compound & space group & case & method & result & experiment \\
\hline
bcc sodium & - & +1.12% shear, axes [110] and [001] & PBEsol & electron-phonon coupling constant λ 0.182; electronic mean free path at T = 300 K 38.84 nm & unstrained Na (Im-3m): electron–phonon coupling constant 0.16 (recommended thermodynamic lambda) \\
rutile-type zinc difluoride & - & under an applied pressure of 6 GPa & PBEsol & relative change in volume ΔV/V$_{0}$ -4.689 % & - \\
layered perovskite potassium tetrafluorozincate & - & - & PBEsol & volume 15 A^3/atom & volume 15.42 Å³/atom (diffraction) \\
rhombohedral perovskite potassium niobium oxide & - & -2.25% (0001) biaxial strain & RPBE & calculated band gap 2.6 eV & - \\
AlB2-type molybdenum diboride & - & - & PET-OMat-S (machine-learned potential) & enthalpy of formation -0.3 eV atom⁻¹ & formation enthalpy -96.2 kJ/mol (hexagonal, 298 K) \\
CuAl5 & P2/m & - & MACE-MPA-0 (machine-learned potential) & softest optical mode frequency at q = 0 (negative if unstable) 69.63 1/cm & - \\
NaHF$_{2}$ (sodium hydrogen fluoride) & R$\bar{3}$m & - & PBE & enthalpy of formation -2.3 eV atom⁻¹ & formation enthalpy -920.5 kJ/mol (298.15 K, evaluated thermochemical table) \\
ZnCSe$_{3}$ & R$\bar{3}$c & - & PBEsol & arithmetic mean of the Voigt and Reuss shear moduli 18.87 GPa; VRH-averaged elastic modulus E 50.72 GPa; c$_{11}$ 103.6 GPa; c$_{12}$ 48.99 GPa; c$_{13}$ 35.18 GPa; c$_{33}$ 62.64 GPa & - \\
AuPd$_{2}$Sn & P$\bar{6}$m2 & - & MACE-MPA-0 (machine-learned potential) & B$_{0}$ 83 GPa & - \\
cubic mercury(II) fluoride & - & under an applied pressure of 1.5 GPa & r²SCAN & lattice parameter along the a axis 5.537 Å; D$_{calc}$ 9.334 g cm⁻³; ⟨d$_{NN}$⟩ 2.398 Å; d$_{min}$(Hg–first shell) 2.398 Å; maximum distance from Hg to its first-shell neighbors 2.398 Å; relative change in volume ΔV/V$_{0}$ -1.369 % & HgF2 (fluorite type, Fm-3m) at ambient pressure: a = 5.54 Å \\
hcp Re & P63/mmc & at 8 GPa & LAK & volume 15 A^3/atom & Re (P63/mmc) at ambient pressure: volume 14.71 Å³/atom (diffraction) \\
In (indium) & I4/mmm & - & RPBE & calculated band gap 0.0 eV & band gap 0 eV (a metal, no gap) \\